Computed values

- CsVCl₃ (P6₃/mmc, no. 194), +0.5% biaxial strain in the (0001) plane: r2SCAN (remark: doubtful: the run may have ended in a false, metastable or unconverged electronic or spin state) unit-cell parameter a 7.376 angstrom, unit-cell parameter c 5.762 angstrom, density 3.551 g/cc, mean nearest-neighbour distance 2.702 angstrom, minimum first-shell coordination distance d_min of Cl 2.462 angstrom, maximum first-shell bond length around chlorine 2.462 angstrom [observed: unstrained CsVCl3 (P63/mmc): a = 7.187, c = 5.989 Å (diffraction)]
- Tl₂SiS₃ (C2/m, no. 12): HSE06 formation enthalpy -0.65 eV atom⁻¹
- ordered CaSb₁.₅As₀.₅P (P1, no. 1), on the lattice of Ba2Sb3AsP2: HSE06 mean nearest-neighbour distance 2.584 angstrom
- MnPd₅Si (P4/mmm, no. 123), +2.4% biaxial strain in the (001) plane: PBEsol+DMFT highest long-lived on-site d-electron moment in the paramagnetic (PM) phase 4.155 μ_B, largest instantaneous d-shell magnetic moment 4.230 μ_B
- Sc₆Ga₂N (Fm3̄m, no. 225): mTASK DOS within ~0.2 eV of E_F 0.875 states/eV per atom
- CrIr₃ (Pm3̄m, no. 221), +0.75% uniaxial strain along [111]: r2SCAN+SOC net spin moment 0.34 Bohr magnetons per atom
- Zr₃C₄ (Immm, no. 71): r2SCAN formation enthalpy -0.24 eV atom⁻¹
- NiPd₂Co (I4/mmm, no. 139): r2SCAN (remark: doubtful: it relaxed to a cell whose proportions differ from the given one's by over 8%) C12 106.3 GPa, C13 172.5 GPa, C33 222.4 GPa, C44 117.7 GPa, maximum site-projected spin moment 2.242 μ_B, element-resolved orbital moment for the most magnetic element 0.093 μ_B
- ordered Ge₀.₅Sn₀.₅Te (P4/mmm, no. 123), +1.5% shear strain between [001] and [110]: PET-OMat-S (machine-learned potential) E_strained − E_unstrained 0.273 meV atom⁻¹, τ 0.192 GPa
- B₆P₂AsSb₃ (P3m1, no. 156): HSE06 electron effective mass 0.37 m0
- Pb₅Se₆ (C2/m, no. 12): HSE06 (remark: doubtful: it includes the strain energy of another functional's geometry) formation enthalpy -0.43 eV atom⁻¹
- Hf7Co6 (R-3m): r2SCAN+rVV10 formation enthalpy -0.18 eV atom⁻¹